DFT results

DFT (PBE) run on Pt4Co2Ge3 (Amm2), +0.5% equibiaxial strain in (001) finished: a = 3.694 angstrom, b-axis lattice constant = 10.96 angstrom, unit-cell edge length c = 6.506 angstrom, theoretical density = 14.06 g/cc, nearest-neighbor distance averaged over all atoms = 2.442 angstrom, shortest Ge nearest-neighbour distance = 2.381 angstrom
DFT (PBEsol) run on Ge3Si2 (R-3m) finished: a = 3.937 angstrom, unit-cell edge length c = 48.20 angstrom, theoretical density = 4.221 g/cc, nearest-neighbor distance averaged over all atoms = 2.402 angstrom, shortest Si nearest-neighbour distance = 2.390 angstrom, longest Si–X distance (X = first-shell neighbor) = 2.407 angstrom
DFT (PBE) run on Ga5AsSb4 (Imm2), +0.75% uniaxial strain along [100] finished: a = 4.378 angstrom, b-axis lattice constant = 21.65 angstrom, unit-cell edge length c = 6.077 angstrom, theoretical density = 5.250 g/cc, nearest-neighbor distance averaged over all atoms = 2.620 angstrom, shortest Sb nearest-neighbour distance = 2.677 angstrom
DFT (PBE) run on Ag3Cu3N2 (P-4m2), uniaxial strain ε = -1.5% along [110] finished: a = 4.086 angstrom, unit-cell edge length c = 8.167 angstrom, theoretical density = 6.607 g/cc, nearest-neighbor distance averaged over all atoms = 2.007 angstrom, shortest Cu nearest-neighbour distance = 1.899 angstrom, longest Cu–X distance (X = first-shell neighbor) = 2.043 angstrom
DFT (PBEsol) run on Al3InN4 (R-3m), under 20 GPa pressure finished: a = 2.895 angstrom, unit-cell edge length c = 28.74 angstrom, theoretical density = 6.014 g/cc, nearest-neighbor distance averaged over all atoms = 2.028 angstrom, Al-site bond length averaged over the 6 nearest neighbours = 2.009 angstrom
rev-vdW-DF2 run on Sc2Ge2Te5 (P-3m1) finished: a = 4.170 angstrom, unit-cell edge length c = 17.06 angstrom, theoretical density = 5.646 g/cc, nearest-neighbor distance averaged over all atoms = 2.917 angstrom
DFT (PBEsol) run on YInGa2N4 (Pmmm) finished: a = 3.226 angstrom, b-axis lattice constant = 4.594 angstrom, unit-cell edge length c = 6.352 angstrom, theoretical density = 7.040 g/cc, nearest-neighbor distance averaged over all atoms = 2.253 angstrom, shortest Y nearest-neighbour distance = 2.295 angstrom
PBE+U run on LiBiMnO4 (Imma) finished: a = 5.951 angstrom, b-axis lattice constant = 6.908 angstrom, unit-cell edge length c = 9.360 angstrom
DFT (r2SCAN) run on Cd5HgS6 (Cm) finished: a = 7.216 angstrom, b-axis lattice constant = 12.50 angstrom, unit-cell edge length c = 7.216 angstrom, theoretical density = 5.168 g/cc, nearest-neighbor distance averaged over all atoms = 2.548 angstrom, β angle of the conventional unit cell = 109.5 deg
DFT (PBE) run on Na2Ti2Sb2O (I4/mmm) finished: a = 4.148 angstrom, unit-cell edge length c = 16.86 angstrom, theoretical density = 4.594 g/cc, nearest-neighbor distance averaged over all atoms = 2.601 angstrom, shortest Sb nearest-neighbour distance = 2.904 angstrom, longest Sb–X distance (X = first-shell neighbor) = 3.569 angstrom; vs lab value: a = 4.144, c = 16.561 Å (anti-K2NiF4 type)
DFT (PBE) run on Na2CdPb (F-43m) finished: a = 7.506 angstrom, theoretical density = 5.742 g/cc, nearest-neighbor distance averaged over all atoms = 3.250 angstrom; vs lab value: a = 7.39 Å (diffraction)
DFT (PBEsol) run on Ni3Cu5 (Cm), +0.75% biaxial strain in the (001) plane finished: a = 7.935 angstrom, b-axis lattice constant = 3.565 angstrom, unit-cell edge length c = 6.986 angstrom, theoretical density = 9.270 g/cc, nearest-neighbor distance averaged over all atoms = 2.462 angstrom, shortest Cu nearest-neighbour distance = 2.466 angstrom
DFT (PBEsol) run on TiTa2NbCo8 (R3m), +0.8% uniaxial strain along [0001] finished: a = 4.673 angstrom, unit-cell edge length c = 23.12 angstrom, theoretical density = 11.10 g/cc, nearest-neighbor distance averaged over all atoms = 2.450 angstrom, shortest Co nearest-neighbour distance = 2.310 angstrom, longest Co–X distance (X = first-shell neighbor) = 2.364 angstrom
DFT (PBEsol) run on CdZnSSe (Pmm2), at 1 GPa finished: a = 3.981 angstrom, b-axis lattice constant = 4.034 angstrom, unit-cell edge length c = 5.762 angstrom, theoretical density = 5.184 g/cc, nearest-neighbor distance averaged over all atoms = 2.407 angstrom, shortest Se nearest-neighbour distance = 2.431 angstrom
DFT (PBE) run on Cs2CuAlBr6 (P4/mmm) finished: a = 5.285 angstrom, unit-cell edge length c = 11.45 angstrom, theoretical density = 4.340 g/cc, nearest-neighbor distance averaged over all atoms = 2.798 angstrom
PBE+U run on Zn2Fe3NiO8 (R-3m) finished: a = 6.023 angstrom, unit-cell edge length c = 14.64 angstrom
DFT (PBEsol) run on MgBi2O5 (Cmcm) finished: a = 4.263 angstrom, b-axis lattice constant = 10.74 angstrom, unit-cell edge length c = 10.84 angstrom, theoretical density = 6.994 g/cc, nearest-neighbor distance averaged over all atoms = 2.131 angstrom, shortest O nearest-neighbour distance = 2.039 angstrom
DFT (PBE) run on Ge2Sb2Te5 (Cm) finished: a = 13.67 angstrom, b-axis lattice constant = 6.118 angstrom, unit-cell edge length c = 9.649 angstrom, theoretical density = 5.888 g/cc, nearest-neighbor distance averaged over all atoms = 2.852 angstrom, β angle of the conventional unit cell = 134.1 deg; vs lab value: Ge2Sb2Te5 (phase not stated): density = 6.15 g/cm³ (approximate)
DFT (PBE) run on BaPbSn2O6 (P4/mmm), uniaxial strain ε = -3% along [110] finished: a = 4.115 angstrom, unit-cell edge length c = 8.372 angstrom, theoretical density = 7.949 g/cc, nearest-neighbor distance averaged over all atoms = 2.224 angstrom, shortest Sn nearest-neighbour distance = 2.057 angstrom, longest Sn–X distance (X = first-shell neighbor) = 2.117 angstrom
DFT (PBEsol) run on MgCd3S2Se2 (Cm), -3% equibiaxial strain in (001) finished: a = 13.48 angstrom, b-axis lattice constant = 4.061 angstrom, unit-cell edge length c = 7.456 angstrom, theoretical density = 4.792 g/cc, nearest-neighbor distance averaged over all atoms = 2.511 angstrom, shortest S nearest-neighbour distance = 2.464 angstrom
PBE+D3(BJ) run on HfSeTe (P3m1), -1.5% uniaxial strain along [1-100] finished: a = 3.752 angstrom, unit-cell edge length c = 6.393 angstrom, theoretical density = 8.132 g/cc, nearest-neighbor distance averaged over all atoms = 2.723 angstrom, shortest Te nearest-neighbour distance = 2.870 angstrom, longest Te–X distance (X = first-shell neighbor) = 2.881 angstrom
DFT-LDA run on KSc3VP4 (P-43m) finished: a = 6.145 angstrom, theoretical density = 2.496 g/cc, nearest-neighbor distance averaged over all atoms = 2.462 angstrom, shortest Sc nearest-neighbour distance = 2.561 angstrom, longest Sc–X distance (X = first-shell neighbor) = 2.561 angstrom
DFT (PBE) run on HfTaC2 (P4/mmm), under 15 GPa pressure finished: a = 3.174 angstrom, unit-cell edge length c = 4.468 angstrom, theoretical density = 14.15 g/cc, nearest-neighbor distance averaged over all atoms = 2.234 angstrom, shortest Ta nearest-neighbour distance = 2.234 angstrom, longest Ta–X distance (X = first-shell neighbor) = 2.244 angstrom; vs lab value: Ta0.5Hf0.5C (alloy, rock salt, Fm-3m) at ambient pressure: density = 13.6 g/cm³ (X-ray diffraction)
DFT (PBE) run on Ti5MnSb2 (I4/mcm) finished: a = 10.47 angstrom, unit-cell edge length c = 5.168 angstrom
DFT (PBEsol) run on Sr3VMnO8 (R3m), +3% equibiaxial strain in (0001) finished: a = 5.702 angstrom, unit-cell edge length c = 19.73 angstrom, theoretical density = 4.455 g/cc, nearest-neighbor distance averaged over all atoms = 1.873 angstrom, shortest V nearest-neighbour distance = 1.686 angstrom, longest V–X distance (X = first-shell neighbor) = 1.725 angstrom
DFT (PBE) run on Co2CSe (Pmn21) finished: a = 2.782 angstrom, b-axis lattice constant = 6.484 angstrom, unit-cell edge length c = 5.338 angstrom, theoretical density = 7.204 g/cc, nearest-neighbor distance averaged over all atoms = 2.002 angstrom
DFT (PBE) run on TiSi2O6 (C222) finished: a = 5.179 angstrom, b-axis lattice constant = 9.493 angstrom, unit-cell edge length c = 5.855 angstrom, theoretical density = 2.308 g/cc, nearest-neighbor distance averaged over all atoms = 1.650 angstrom, shortest Ti nearest-neighbour distance = 1.814 angstrom
DFT (PBEsol) run on Ge2SiN4 (Cc) finished: a = 6.728 angstrom, b-axis lattice constant = 9.448 angstrom, unit-cell edge length c = 5.787 angstrom, theoretical density = 5.083 g/cc, nearest-neighbor distance averaged over all atoms = 1.782 angstrom, β angle of the conventional unit cell = 125.4 deg
DFT (PBEsol) run on CdMnSeTe (R3m), ferromagnetic finished: a = 4.362 angstrom, unit-cell edge length c = 21.13 angstrom, theoretical density = 5.352 g/cc, nearest-neighbor distance averaged over all atoms = 2.622 angstrom
DFT (PBEsol) run on InGaAl2P4 (P3m1), P3m1 ordered phase, 40% dissimilar pairs finished: a = 3.922 angstrom, unit-cell edge length c = 12.93 angstrom, theoretical density = 3.494 g/cc, nearest-neighbor distance averaged over all atoms = 2.385 angstrom
DFT (r2SCAN) run on Ba2Sr2Sn3Si5 (Cm), -3% equibiaxial strain in (001) finished: a = 12.72 angstrom, b-axis lattice constant = 4.135 angstrom, unit-cell edge length c = 13.75 angstrom, theoretical density = 4.717 g/cc, nearest-neighbor distance averaged over all atoms = 2.745 angstrom, shortest Ba nearest-neighbour distance = 3.142 angstrom
DFT (PBEsol) run on Sn3SiO8 (Immm) finished: a = 6.168 angstrom, b-axis lattice constant = 6.557 angstrom, unit-cell edge length c = 6.574 angstrom, theoretical density = 6.398 g/cc, nearest-neighbor distance averaged over all atoms = 1.905 angstrom, shortest O nearest-neighbour distance = 1.808 angstrom